Relaxed structures from a DFT study of Bi on B's site in BP (F-43m)

They can include metastable forms and reference structures, such as a clean host or a free molecule. Learned potentials proposed many of the starting structures, and made any amorphous part.

A periodic cell (B26BiP27, charge +2), relaxed in r2SCAN with forces of up to 0.25 eV/Å left:
54
Lattice="-6.8043 0 6.8043 0 6.8043 6.8043 -6.8043 6.8043 0" pbc="T T T"
B -2.305 2.31 0.03
B -4.484 4.482 0.03
B -2.29 0.02 2.304
B -4.525 2.261 2.283
B -0.022 2.297 2.304
B -6.766 4.494 2.305
B -2.263 4.53 2.283
B -4.498 6.772 2.304
P -3.394 3.396 3.405
P -5.662 5.664 3.413
P -7.93 7.932 3.413
B -6.792 2.314 4.491
B -9.056 4.54 4.53
B -4.522 4.527 4.544
B -11.284 6.796 4.49
B -6.796 6.798 4.542
B -9.071 9.069 4.544
B -4.536 9.056 4.53
B -6.8 11.283 4.492
P -5.67 3.408 5.671
P -7.929 5.667 5.662
P -3.4 5.673 5.671
P -10.193 7.922 5.671
P -5.663 7.929 5.662
P -7.922 10.188 5.671
B -6.8 4.54 6.804
B -9.059 6.795 6.804
B -4.534 6.801 6.804
B -11.298 9.105 6.799
B -6.792 9.056 6.804
B -9.098 11.295 6.799
P -7.93 3.416 7.931
P -10.184 5.666 7.93
P -5.665 5.668 7.924
P -7.927 7.927 7.924
P -3.408 7.93 7.931
P -10.198 10.2 7.908
P -5.662 10.18 7.931
P -12.271 8.139 8.161
P -8.125 12.262 8.16
B -4.529 4.534 9.054
B -6.796 6.798 9.062
B -9.063 9.062 9.054
P -7.921 5.674 10.193
P -10.206 7.926 10.18
P -5.672 7.922 10.193
P -12.468 10.194 10.181
P -7.929 10.206 10.181
P -10.191 12.476 10.18
B -9.114 6.799 11.293
P -8.205 8.216 12.222
P -12.193 12.185 12.223
P -10.198 10.2 12.45
Bi -6.792 6.793 13.518

A periodic cell (B26BiP27), relaxed in r2SCAN with forces of up to 0.45 eV/Å left:
54
Lattice="-6.8043 0 6.8043 0 6.8043 6.8043 -6.8043 6.8043 0" pbc="T T T"
B -2.3 2.308 0.037
B -4.498 4.497 0.038
B -2.281 0.03 2.296
B -4.545 2.276 2.278
B -0.038 2.289 2.296
B -6.8 4.509 2.301
B -2.277 4.549 2.279
B -4.51 6.807 2.304
P -3.409 3.41 3.406
P -5.674 5.677 3.4
P -7.944 7.944 3.396
B -4.466 0.02 4.482
B -6.812 2.306 4.519
B -2.275 2.277 4.547
B -9.045 4.542 4.539
B -0.024 4.468 4.485
B -6.808 6.81 4.542
B -2.304 6.818 4.517
B -4.542 9.048 4.542
B -4.539 4.542 4.551
P -5.676 3.41 5.68
P -7.935 5.674 5.668
P -3.403 5.678 5.68
P -10.207 7.944 5.676
P -5.671 7.936 5.669
P -7.944 10.206 5.677
B -6.81 4.542 6.817
B -9.07 6.809 6.809
B -4.537 6.811 6.817
B -11.316 9.114 6.827
B -6.808 9.07 6.809
B -9.108 11.312 6.827
P -7.947 3.408 7.945
P -10.213 5.681 7.933
P -5.668 5.67 7.936
P -7.942 7.942 7.939
P -3.402 7.946 7.944
P -10.209 10.211 7.921
P -5.678 10.212 7.931
P -12.318 8.135 8.131
P -8.124 12.314 8.127
B -4.533 4.535 9.067
B -6.803 6.805 9.075
B -9.075 9.077 9.08
P -7.938 5.676 10.205
P -10.213 7.924 10.205
P -5.672 7.938 10.205
P -12.488 10.18 10.183
P -7.919 10.213 10.203
P -10.177 12.488 10.182
P -11.945 11.942 11.941
P -8.151 8.156 12.308
P -10.191 10.192 12.469
Bi -13.411 13.408 13.398

A periodic cell (B26BiP27, charge +1, atomic moments summing to 0.4 μB), relaxed in r2SCAN with forces of up to 0.21 eV/Å left:
54
Lattice="-6.8043 0 6.8043 0 6.8043 6.8043 -6.8043 6.8043 0" pbc="T T T"
B -2.3 2.306 0.033
B -4.486 4.484 0.033
B -2.286 0.014 2.3
B -4.528 2.261 2.279
B -0.019 2.292 2.3
B -6.772 4.499 2.301
B -2.262 4.533 2.279
B -4.502 6.78 2.302
P -3.395 3.397 3.404
P -5.663 5.666 3.402
P -7.931 7.932 3.402
B -6.79 2.315 4.492
B -9.055 4.54 4.537
B -4.526 4.529 4.544
B -11.279 6.8 4.488
B -6.797 6.799 4.539
B -2.312 6.798 4.49
B -9.069 9.069 4.544
B -4.538 9.056 4.537
B -6.804 11.279 4.49
P -5.667 3.405 5.672
P -7.929 5.667 5.665
P -3.399 5.669 5.672
P -10.196 7.928 5.672
P -5.663 7.93 5.665
P -7.928 10.193 5.672
B -6.798 4.536 6.807
B -9.061 6.797 6.806
B -4.532 6.8 6.807
B -11.297 9.108 6.809
B -6.795 9.06 6.806
B -9.101 11.294 6.809
P -7.931 3.407 7.934
P -10.193 5.667 7.934
P -5.663 5.666 7.929
P -7.93 7.931 7.929
P -3.4 7.93 7.934
P -10.199 10.201 7.915
P -5.664 10.19 7.934
P -12.26 8.149 8.157
P -8.137 12.254 8.156
B -6.796 6.798 9.066
B -9.063 9.065 9.065
B -11.334 11.336 9.065
P -7.926 5.671 10.196
P -10.211 7.922 10.187
P -5.667 7.926 10.195
P -12.477 10.187 10.186
P -7.921 10.211 10.188
P -10.184 12.479 10.186
P -8.226 8.233 12.194
P -12.16 12.156 12.182
P -10.197 10.199 12.466
Bi -6.786 6.787 13.485

A periodic cell (B26BiP27), relaxed in r2SCAN with forces of up to 0.40 eV/Å left:
54
Lattice="-6.8043 0 6.8043 0 6.8043 6.8043 -6.8043 6.8043 0" pbc="T T T"
B -2.28 2.305 0.078
B -4.471 4.485 0.079
B -4.509 2.254 2.309
B -6.753 4.508 2.326
B -2.24 4.532 2.311
B -9.063 6.809 2.327
B -4.493 6.782 2.327
B -6.799 9.088 2.326
P -3.376 3.394 3.435
P -5.641 5.663 3.425
P -7.912 7.93 3.425
B -6.764 2.321 4.523
B -11.258 6.8 4.525
B -2.302 6.79 4.519
B -6.788 11.277 4.525
B -9.033 4.542 4.575
B -4.507 4.527 4.579
B -6.777 6.796 4.57
B -9.047 9.066 4.579
B -4.524 9.054 4.574
P -5.641 3.399 5.708
P -7.91 5.664 5.7
P -3.375 5.662 5.707
P -10.179 7.931 5.707
P -5.644 7.929 5.699
P -7.911 10.195 5.708
B -6.776 4.531 6.843
B -9.046 6.796 6.842
B -4.51 6.796 6.842
B -6.777 9.061 6.844
B -11.281 9.102 6.855
B -9.079 11.293 6.856
P -7.912 3.395 7.971
P -10.183 5.664 7.973
P -5.64 5.66 7.967
P -7.918 7.933 7.967
P -3.37 7.928 7.971
P -10.182 10.198 7.954
P -5.642 10.198 7.973
P -12.257 8.128 8.167
P -8.1 12.267 8.167
B -6.776 6.799 9.102
B -9.047 9.069 9.108
B -11.311 11.332 9.109
P -7.911 5.668 10.231
P -10.201 7.918 10.222
P -5.643 7.927 10.233
P -12.464 10.181 10.224
P -7.895 10.22 10.223
P -10.159 12.483 10.226
P -8.283 8.306 12.149
P -12.11 12.125 12.188
P -10.181 10.2 12.51
Bi -6.796 6.815 13.439

A periodic cell (B63BiP64), relaxed in r2SCAN:
128
Lattice="-9.0723 0 9.0723 0 9.0723 9.0723 -9.0723 9.0723 0" pbc="T T T"
B -2.312 2.312 0.003
B -6.723 6.722 0.006
B -2.329 0.006 2.331
B -0.002 2.315 2.318
B -2.266 4.535 2.268
B -6.749 9.064 2.314
P -3.4 3.401 3.401
P -5.667 5.668 3.398
P -7.938 7.936 3.404
P -10.208 10.209 3.41
B -4.533 4.532 4.534
B -11.337 6.797 4.538
B -6.8 6.797 4.534
B -9.07 9.068 4.538
B -4.531 9.063 4.533
B -11.341 11.34 4.542
B -6.798 11.332 4.538
B -9.066 13.588 4.525
P -5.665 3.399 5.667
P -7.936 5.667 5.667
P -3.397 5.668 5.668
P -10.205 7.935 5.67
P -5.666 7.936 5.667
P -12.471 10.202 5.666
P -7.935 10.204 5.671
P -10.2 12.473 5.667
B -6.72 0.01 6.722
B -0.005 6.721 6.725
B -11.334 4.534 6.8
B -6.798 4.532 6.8
B -13.591 6.794 6.795
B -9.067 6.799 6.801
B -4.533 6.797 6.801
B -11.336 9.068 6.801
B -6.801 9.065 6.802
B -2.31 9.063 6.752
B -13.599 11.338 6.8
B -9.069 11.334 6.803
B -4.535 11.331 6.8
B -11.336 13.603 6.801
B -6.796 13.585 6.798
P -7.934 3.406 7.936
P -10.203 5.67 7.935
P -5.665 5.666 7.937
P -12.466 7.933 7.929
P -7.934 7.935 7.936
P -3.404 7.935 7.939
P -14.731 10.206 7.932
P -10.203 10.204 7.934
P -5.669 10.204 7.936
P -12.469 12.473 7.935
P -7.932 12.467 7.933
P -10.202 14.739 7.937
B -9.068 4.536 9.07
B -11.336 6.799 9.069
B -6.799 6.799 9.07
B -13.598 9.066 9.065
B -9.068 9.067 9.07
B -4.536 9.068 9.072
B -11.335 11.335 9.068
B -6.801 11.335 9.071
B -15.82 11.388 9.072
B -13.604 13.599 9.069
B -9.067 13.6 9.068
B -4.521 13.589 9.067
B -11.4 15.81 9.073
P -10.204 3.409 10.205
P -12.471 5.665 10.199
P -7.933 5.67 10.205
P -14.732 7.935 10.198
P -10.201 7.934 10.204
P -5.667 7.935 10.206
P -12.467 10.203 10.201
P -7.932 10.204 10.205
P -3.408 10.208 10.209
P -14.711 12.497 10.201
P -10.202 12.469 10.203
P -5.665 12.473 10.201
P -12.502 14.707 10.203
P -7.936 14.739 10.201
P -16.785 10.443 10.439
P -10.486 16.755 10.485
B -13.603 6.797 11.337
B -9.067 6.798 11.338
B -11.335 9.065 11.336
B -6.799 9.067 11.338
B -13.597 11.333 11.337
B -9.066 11.335 11.336
B -4.54 11.339 11.341
B -15.87 13.606 11.337
B -11.336 13.594 11.338
B -6.8 13.604 11.337
B -13.607 15.869 11.339
B -9.071 15.812 11.399
P -10.198 5.664 12.473
P -12.47 7.935 12.471
P -7.928 7.932 12.467
P -14.709 10.2 12.499
P -10.2 10.203 12.468
P -5.664 10.201 12.473
P -17.008 12.493 12.494
P -12.469 12.47 12.47
P -7.934 12.473 12.471
P -14.738 14.742 12.466
P -10.202 14.707 12.503
P -12.497 17.015 12.499
B -11.335 6.797 13.604
B -9.063 9.065 13.599
B -11.335 11.333 13.599
B -6.798 11.337 13.601
B -13.603 13.603 13.605
B -9.067 13.599 13.607
B -15.866 15.866 13.594
B -13.592 18.137 13.596
P -10.197 7.934 14.732
P -12.496 10.2 14.711
P -7.931 10.204 14.732
P -14.738 12.467 14.739
P -10.199 12.496 14.713
P -17.005 14.695 14.697
P -12.465 14.742 14.739
P -14.696 17.01 14.698
B -9.068 11.384 15.824
P -16.578 16.594 16.577
P -10.428 10.432 16.793
P -12.491 12.492 17.009
P -14.695 14.695 17.005
Bi -18.046 17.978 18.065

A periodic cell (B63BiP64, charge +2), relaxed in r2SCAN with forces of up to 0.12 eV/Å left:
128
Lattice="-9.0723 0 9.0723 0 9.0723 9.0723 -9.0723 9.0723 0" pbc="T T T"
B -2.33 2.33 0.002
B -4.535 4.535 0.006
B -6.742 6.742 0.004
B -2.328 0.008 2.323
B -4.54 2.272 2.268
B -0.008 2.33 2.324
B -6.799 4.532 2.268
B -2.273 4.539 2.268
B -9.063 6.742 2.326
B -4.532 6.798 2.269
B -6.74 9.064 2.328
P -3.402 3.402 3.398
P -5.669 5.668 3.4
P -7.939 7.94 3.418
P -10.204 10.204 3.415
B -4.536 0.01 4.531
B -6.8 2.271 4.528
B -2.272 2.271 4.535
B -9.062 4.535 4.532
B -4.536 4.534 4.532
B -0.011 4.535 4.531
B -11.34 6.805 4.54
B -6.799 6.798 4.537
B -2.273 6.798 4.527
B -9.072 9.073 4.544
B -4.536 9.061 4.532
B -6.804 11.341 4.542
P -5.67 3.402 5.666
P -7.939 5.672 5.668
P -3.403 5.668 5.665
P -10.207 7.938 5.673
P -5.672 7.939 5.668
P -12.473 10.206 5.668
P -7.938 10.207 5.673
P -10.206 12.472 5.667
B -6.744 0.007 6.739
B -9.066 2.331 6.737
B -0.009 6.743 6.737
B -2.333 9.064 6.734
B -4.533 2.271 6.796
B -11.341 4.548 6.799
B -6.8 4.54 6.795
B -2.272 4.532 6.795
B -13.6 6.805 6.8
B -9.07 6.806 6.801
B -4.541 6.798 6.795
B -11.339 9.074 6.801
B -6.806 9.07 6.801
B -9.075 11.339 6.801
B -4.548 11.341 6.799
B -6.805 13.599 6.8
P -7.94 3.421 7.935
P -10.207 5.678 7.933
P -5.673 5.672 7.935
P -12.467 7.938 7.933
P -7.939 7.939 7.936
P -3.423 7.94 7.934
P -14.725 10.204 7.936
P -10.205 10.205 7.935
P -5.678 10.207 7.933
P -12.473 12.472 7.934
P -7.938 12.466 7.933
P -10.204 14.723 7.936
Bi -9.072 0.007 9.064
B -6.743 2.33 9.061
B -9.072 4.548 9.068
B -4.537 4.535 9.057
B -2.33 6.743 9.059
B -11.339 6.806 9.07
B -6.806 6.806 9.066
B -13.596 9.072 9.068
B -9.072 9.072 9.068
B -4.549 9.073 9.067
B -11.339 11.339 9.066
B -6.806 11.339 9.07
B -9.072 13.595 9.067
P -10.205 3.421 10.2
P -12.472 5.671 10.201
P -7.938 5.677 10.202
P -14.722 7.94 10.201
P -10.205 7.939 10.2
P -5.677 7.938 10.202
P -12.467 10.207 10.202
P -7.939 10.205 10.201
P -3.42 10.205 10.199
P -14.707 12.51 10.205
P -10.207 12.467 10.202
P -5.672 12.472 10.201
P -12.51 14.706 10.203
P -7.94 14.722 10.2
P -10.452 16.763 10.448
P -16.76 10.454 10.453
B -6.804 4.547 11.336
B -9.074 6.806 11.334
B -4.545 6.804 11.335
B -11.339 9.07 11.334
B -6.806 9.074 11.334
B -13.598 11.341 11.336
B -9.07 11.339 11.334
B -11.34 13.6 11.335
P -10.206 5.672 12.467
P -12.472 7.939 12.467
P -7.938 7.938 12.462
P -14.705 10.21 12.507
P -10.207 10.207 12.461
P -5.672 10.206 12.468
P -17.007 12.51 12.505
P -12.475 12.477 12.469
P -7.939 12.472 12.468
P -14.742 14.744 12.47
P -10.208 14.706 12.506
P -12.509 17.009 12.504
B -6.804 6.804 13.595
B -9.073 9.072 13.59
B -11.341 11.341 13.592
B -13.609 13.61 13.604
P -10.205 7.94 14.717
P -12.512 10.211 14.7
P -7.941 10.204 14.719
P -14.743 12.476 14.738
P -10.211 12.511 14.701
P -17.009 14.706 14.701
P -12.475 14.745 14.738
P -14.707 17.009 14.702
P -10.458 10.455 16.754
P -16.763 16.76 16.758
P -12.51 12.51 17.001
P -14.706 14.706 17.004

A periodic cell (B63BiP64), relaxed in r2SCAN with forces of up to 0.12 eV/Å left:
128
Lattice="-9.0723 0 9.0723 0 9.0723 9.0723 -9.0723 9.0723 0" pbc="T T T"
B -2.318 2.318 0.005
B -6.727 6.726 0.008
B -2.319 0.004 2.321
B -0.004 2.318 2.32
B -6.744 9.066 2.321
P -3.398 3.398 3.4
P -5.666 5.664 3.398
P -7.935 7.933 3.405
P -10.205 10.204 3.408
B -4.533 4.531 4.535
B -11.334 6.797 4.538
B -6.799 6.797 4.535
B -13.594 9.069 4.524
B -9.07 9.068 4.538
B -4.531 9.064 4.533
B -11.339 11.338 4.539
B -6.799 11.332 4.538
B -9.069 13.592 4.524
P -5.667 3.396 5.668
P -7.935 5.664 5.667
P -3.397 5.665 5.668
P -10.203 7.932 5.67
P -5.665 7.932 5.667
P -12.47 10.199 5.666
P -7.934 10.2 5.671
P -10.2 12.468 5.666
B -6.726 0.008 6.728
B -0.007 6.725 6.728
B -2.32 9.066 6.745
B -11.334 4.535 6.801
B -6.798 4.534 6.801
B -13.592 6.796 6.799
B -9.066 6.8 6.802
B -4.533 6.797 6.801
B -11.335 9.068 6.802
B -6.8 9.065 6.802
B -13.601 11.336 6.801
B -9.069 11.334 6.802
B -4.536 11.332 6.801
B -11.336 13.601 6.801
B -6.798 13.59 6.8
P -7.934 3.402 7.936
P -10.202 5.668 7.935
P -5.665 5.664 7.937
P -12.465 7.93 7.932
P -7.933 7.932 7.936
P -3.403 7.933 7.937
P -14.733 10.202 7.935
P -10.202 10.2 7.934
P -5.669 10.2 7.936
P -12.468 12.468 7.935
P -7.932 12.463 7.934
P -10.202 14.731 7.935
B -9.069 4.537 9.071
B -11.336 6.8 9.071
B -6.799 6.8 9.069
B -13.598 9.066 9.066
B -9.067 9.067 9.07
B -4.536 9.068 9.072
B -11.334 11.334 9.068
B -6.8 11.334 9.071
B -15.818 11.392 9.07
B -13.602 13.602 9.067
B -9.066 13.598 9.068
B -4.522 13.593 9.07
B -11.393 15.815 9.07
P -10.205 3.405 10.206
P -12.471 5.662 10.2
P -7.933 5.668 10.205
P -14.731 7.932 10.202
P -10.201 7.931 10.204
P -5.668 7.932 10.205
P -12.466 10.199 10.202
P -7.932 10.2 10.204
P -3.405 10.205 10.206
P -14.708 12.497 10.2
P -10.2 12.465 10.202
P -5.664 12.469 10.201
P -12.498 14.707 10.201
P -7.933 14.731 10.203
P -16.763 10.456 10.459
P -10.46 16.76 10.461
B -11.339 4.537 11.341
B -13.602 6.798 11.338
B -9.068 6.8 11.338
B -11.335 9.064 11.337
B -6.799 9.068 11.338
B -13.597 11.333 11.337
B -9.066 11.334 11.336
B -4.537 11.338 11.341
B -15.871 13.607 11.336
B -11.335 13.595 11.337
B -6.799 13.601 11.338
B -13.608 15.87 11.337
B -9.068 15.815 11.394
P -10.198 5.662 12.473
P -12.469 7.931 12.471
P -7.93 7.929 12.467
P -14.709 10.197 12.499
P -10.2 10.199 12.468
P -5.664 10.198 12.473
P -17.009 12.492 12.495
P -12.468 12.466 12.47
P -7.933 12.468 12.471
P -14.738 14.737 12.467
P -10.199 14.707 12.5
P -12.493 17.008 12.496
B -11.336 6.798 13.604
B -6.797 6.796 13.594
B -9.065 9.065 13.6
B -11.335 11.333 13.599
B -6.799 11.336 13.603
B -13.604 13.602 13.606
B -9.065 13.603 13.604
P -10.2 7.932 14.733
P -12.498 10.196 14.71
P -7.933 10.201 14.734
P -14.738 12.463 14.74
P -10.198 12.497 14.71
P -17.008 14.696 14.699
P -12.465 14.737 14.74
P -14.697 17.008 14.699
B -9.068 11.392 15.819
P -16.609 16.609 16.61
P -10.458 10.456 16.764
P -12.493 12.492 17.011
P -14.698 14.697 17.01
Bi -18.051 18.046 18.053

A periodic cell (B63BiP64, charge +1, atomic moments summing to 0.4 μB), relaxed in r2SCAN:
128
Lattice="-9.0723 0 9.0723 0 9.0723 9.0723 -9.0723 9.0723 0" pbc="T T T"
B -2.329 2.33 0
B -4.537 4.536 0.004
B -6.742 6.743 0.001
B -2.329 0.006 2.324
B -0.005 2.329 2.323
B -9.065 6.743 2.324
B -6.742 9.065 2.325
P -3.401 3.401 3.397
P -5.67 5.67 3.398
P -7.939 7.94 3.409
P -10.205 10.205 3.407
B -4.535 0.009 4.531
B -2.269 2.269 4.534
B -9.063 4.537 4.53
B -4.536 4.535 4.531
B -0.009 4.535 4.532
B -11.34 6.804 4.538
B -6.802 6.802 4.534
B -2.271 6.801 4.529
B -9.073 9.073 4.54
B -4.536 9.063 4.531
B -6.803 11.341 4.538
P -5.67 3.402 5.666
P -7.939 5.673 5.669
P -3.402 5.669 5.665
P -10.208 7.938 5.669
P -5.673 7.939 5.669
P -12.471 10.206 5.668
P -7.937 10.208 5.67
P -10.206 12.471 5.668
B -6.742 0.006 6.737
B -9.067 2.33 6.737
B -0.006 6.743 6.737
B -2.33 9.066 6.736
B -4.533 2.27 6.798
B -11.34 4.544 6.798
B -6.802 4.539 6.797
B -2.27 4.533 6.797
B -13.601 6.804 6.799
B -9.072 6.807 6.801
B -4.539 6.801 6.797
B -11.338 9.073 6.801
B -6.806 9.072 6.802
B -9.073 11.338 6.802
B -4.543 11.341 6.798
B -6.804 13.601 6.799
P -7.939 3.414 7.934
P -10.207 5.675 7.932
P -5.673 5.673 7.934
P -12.47 7.937 7.932
P -7.939 7.939 7.934
P -3.415 7.94 7.934
P -14.732 10.206 7.934
P -10.206 10.206 7.934
P -5.674 10.207 7.933
P -12.471 12.471 7.934
P -7.937 12.47 7.933
P -10.205 14.731 7.934
B -6.743 2.329 9.062
B -9.072 4.545 9.067
B -4.535 4.536 9.059
B -2.329 6.743 9.061
B -11.339 6.806 9.068
B -6.806 6.806 9.067
B -13.599 9.073 9.066
B -9.072 9.072 9.068
B -4.545 9.073 9.068
B -11.338 11.338 9.067
B -6.806 11.339 9.068
B -9.072 13.599 9.067
P -10.205 3.414 10.2
P -12.471 5.673 10.201
P -7.937 5.675 10.203
P -14.729 7.94 10.2
P -10.206 7.938 10.201
P -5.674 7.937 10.203
P -12.47 10.207 10.202
P -7.938 10.206 10.201
P -3.412 10.206 10.2
P -14.708 12.509 10.198
P -10.207 12.47 10.202
P -5.672 12.471 10.202
P -12.508 14.709 10.199
P -7.939 14.73 10.2
P -16.742 10.473 10.469
P -10.474 16.742 10.469
B -11.342 4.538 11.338
B -6.803 4.543 11.336
B -13.606 6.801 11.338
B -9.073 6.806 11.334
B -4.542 6.803 11.336
B -11.339 9.071 11.334
B -6.805 9.073 11.334
B -13.601 11.341 11.335
B -9.071 11.339 11.334
B -4.538 11.342 11.338
B -11.34 13.601 11.335
B -6.802 13.606 11.338
P -10.206 5.672 12.467
P -12.471 7.938 12.467
P -7.936 7.937 12.464
P -14.708 10.204 12.503
P -10.207 10.207 12.464
P -5.672 10.207 12.467
P -17.012 12.509 12.503
P -12.473 12.474 12.469
P -7.938 12.472 12.467
P -14.743 14.744 12.468
P -10.204 14.709 12.503
P -12.508 17.013 12.503
B -6.803 6.804 13.596
B -9.071 9.073 13.594
B -11.34 11.341 13.595
B -6.801 11.343 13.601
B -13.608 13.609 13.603
P -10.205 7.94 14.724
P -12.509 10.204 14.702
P -7.939 10.206 14.726
P -14.743 12.474 14.738
P -10.204 12.51 14.702
P -17.012 14.708 14.703
P -12.473 14.744 14.739
P -14.707 17.013 14.702
P -10.476 10.475 16.735
P -16.74 16.74 16.736
P -12.509 12.51 17.007
P -14.708 14.708 17.007
Bi -9.074 9.073 18.136

A periodic cell (B26BiP27, charge +2), relaxed in HSE06 with forces of up to 0.15 eV/Å left:
54
Lattice="-6.8043 0 6.8043 0 6.8043 6.8043 -6.8043 6.8043 0" pbc="T T T"
B -2.304 2.309 0.028
B -4.485 4.483 0.028
B -2.291 0.018 2.304
B -4.525 2.262 2.282
B -0.021 2.297 2.305
B -6.767 4.495 2.305
B -2.263 4.53 2.282
B -4.497 6.773 2.305
P -3.394 3.396 3.403
P -5.662 5.664 3.413
P -7.93 7.931 3.413
B -6.79 2.312 4.492
B -9.057 4.54 4.531
B -4.522 4.527 4.543
B -11.285 6.798 4.49
B -6.796 6.798 4.542
B -2.308 6.798 4.489
B -9.07 9.069 4.543
B -4.536 9.056 4.531
B -6.802 11.284 4.492
P -5.67 3.409 5.67
P -7.929 5.667 5.662
P -3.401 5.673 5.67
P -10.192 7.923 5.671
P -5.663 7.929 5.662
P -7.923 10.187 5.67
B -6.799 4.54 6.803
B -9.058 6.795 6.803
B -4.534 6.801 6.803
B -11.298 9.105 6.798
B -6.793 9.056 6.804
B -9.099 11.295 6.798
P -7.929 3.416 7.93
P -10.184 5.666 7.93
P -5.665 5.668 7.924
P -7.927 7.928 7.924
P -3.409 7.93 7.93
P -10.198 10.2 7.909
P -5.663 10.18 7.93
P -12.274 8.134 8.155
P -8.122 12.266 8.154
B -4.53 4.534 9.055
B -6.796 6.798 9.062
B -9.062 9.062 9.055
P -7.921 5.674 10.191
P -10.205 7.927 10.182
P -5.671 7.922 10.191
P -12.467 10.195 10.183
P -7.929 10.206 10.182
P -10.192 12.473 10.182
P -8.193 8.203 12.23
P -12.206 12.198 12.232
P -10.199 10.2 12.451
Bi -6.795 6.795 13.526

A periodic cell (B26BiP27, charge +1, net moment 1 μB), relaxed in HSE06:
54
Lattice="-6.8043 0 6.8043 0 6.8043 6.8043 -6.8043 6.8043 0" pbc="T T T"
B -2.3 2.306 0.032
B -4.488 4.485 0.032
B -2.287 0.014 2.301
B -4.527 2.26 2.277
B -0.02 2.292 2.3
B -6.77 4.5 2.3
B -2.262 4.532 2.277
B -4.501 6.779 2.301
P -3.394 3.396 3.402
P -5.662 5.666 3.402
P -7.931 7.93 3.402
B -6.788 2.315 4.492
B -9.055 4.54 4.538
B -4.525 4.529 4.543
B -11.281 6.802 4.489
B -6.796 6.798 4.539
B -2.311 6.796 4.49
B -9.068 9.068 4.543
B -4.538 9.056 4.538
B -6.807 11.281 4.491
P -5.664 3.406 5.672
P -7.929 5.667 5.664
P -3.398 5.668 5.671
P -10.194 7.929 5.671
P -5.664 7.929 5.664
P -7.929 10.191 5.671
B -6.797 4.538 6.806
B -9.06 6.798 6.805
B -4.533 6.799 6.805
B -11.297 9.107 6.808
B -6.796 9.059 6.806
B -9.101 11.294 6.808
P -7.929 3.407 7.932
P -10.192 5.668 7.932
P -5.662 5.665 7.928
P -7.932 7.932 7.928
P -3.401 7.929 7.932
P -10.199 10.201 7.918
P -5.664 10.189 7.932
P -12.258 8.15 8.155
P -8.14 12.252 8.155
B -6.797 6.798 9.064
B -9.064 9.065 9.067
B -11.334 11.336 9.066
P -7.926 5.671 10.192
P -10.211 7.924 10.187
P -5.667 7.926 10.192
P -12.475 10.188 10.187
P -7.923 10.212 10.188
P -10.186 12.477 10.186
P -8.216 8.223 12.2
P -12.172 12.167 12.189
P -10.198 10.2 12.462
Bi -6.79 6.791 13.506

A periodic cell (B26BiP27), relaxed in HSE06 with forces of up to 0.11 eV/Å left:
54
Lattice="-6.8043 0 6.8043 0 6.8043 6.8043 -6.8043 6.8043 0" pbc="T T T"
B -2.297 2.304 0.042
B -4.495 4.494 0.032
B -2.278 0.035 2.295
B -4.548 2.279 2.28
B -0.044 2.285 2.295
B -6.797 4.509 2.301
B -2.28 4.552 2.281
B -4.509 6.806 2.303
P -3.41 3.411 3.406
P -5.674 5.678 3.401
P -7.947 7.945 3.404
B -4.463 0.018 4.481
B -6.809 2.306 4.517
B -9.047 4.544 4.541
B -0.023 4.465 4.483
B -6.808 6.81 4.543
B -2.304 6.816 4.515
B -4.543 9.051 4.544
B -2.278 2.28 4.551
B -4.54 4.544 4.55
P -5.677 3.412 5.681
P -7.935 5.676 5.668
P -3.406 5.679 5.68
P -10.208 7.944 5.676
P -5.673 7.937 5.669
P -7.943 10.206 5.678
B -6.809 4.545 6.818
B -9.07 6.811 6.809
B -4.541 6.811 6.817
B -11.314 9.116 6.826
B -6.808 9.07 6.809
B -9.11 11.311 6.825
P -7.947 3.415 7.945
P -10.213 5.681 7.928
P -5.667 5.67 7.94
P -7.941 7.942 7.937
P -3.409 7.946 7.946
P -10.21 10.213 7.927
P -5.677 10.212 7.928
P -12.315 8.138 8.132
P -8.128 12.311 8.13
B -6.804 6.806 9.074
B -9.074 9.076 9.08
B -11.338 11.34 9.074
P -7.936 5.676 10.204
P -10.213 7.928 10.204
P -5.672 7.935 10.204
P -12.489 10.173 10.178
P -7.923 10.214 10.202
P -10.171 12.488 10.178
P -11.939 11.937 11.93
P -8.149 8.155 12.305
P -10.185 10.187 12.469
Bi -13.404 13.4 13.403

A periodic cell (B26BiP27, charge +2), relaxed in DD-RSH-CAM with forces of up to 0.12 eV/Å left:
54
Lattice="-6.8043 0 6.8043 0 6.8043 6.8043 -6.8043 6.8043 0" pbc="T T T"
B -2.304 2.309 0.029
B -4.484 4.483 0.03
B -2.29 0.02 2.305
B -4.525 2.262 2.283
B -0.022 2.297 2.305
B -6.765 4.495 2.305
B -2.263 4.53 2.283
B -4.497 6.771 2.305
P -3.394 3.396 3.404
P -5.662 5.664 3.414
P -7.93 7.931 3.414
B -6.79 2.313 4.492
B -9.056 4.54 4.531
B -4.521 4.527 4.544
B -11.284 6.798 4.489
B -6.796 6.798 4.543
B -2.308 6.798 4.489
B -9.071 9.069 4.544
B -4.536 9.056 4.531
B -6.802 11.283 4.492
P -5.67 3.409 5.67
P -7.929 5.667 5.662
P -3.4 5.673 5.671
P -10.192 7.923 5.671
P -5.663 7.929 5.662
P -7.922 10.187 5.67
B -6.8 4.54 6.804
B -9.058 6.795 6.804
B -4.534 6.801 6.804
B -11.299 9.105 6.798
B -6.793 9.056 6.804
B -9.098 11.295 6.798
P -7.929 3.416 7.93
P -10.183 5.666 7.929
P -5.665 5.668 7.923
P -7.928 7.928 7.923
P -3.409 7.93 7.929
P -10.198 10.2 7.908
P -5.663 10.179 7.93
P -12.274 8.135 8.156
P -8.122 12.266 8.155
B -4.53 4.534 9.054
B -6.796 6.798 9.062
B -9.063 9.062 9.055
P -7.921 5.674 10.191
P -10.205 7.926 10.181
P -5.672 7.922 10.191
P -12.468 10.195 10.182
P -7.929 10.206 10.182
P -10.192 12.474 10.181
P -8.196 8.207 12.227
P -12.202 12.194 12.229
P -10.199 10.2 12.451
Bi -6.795 6.796 13.522
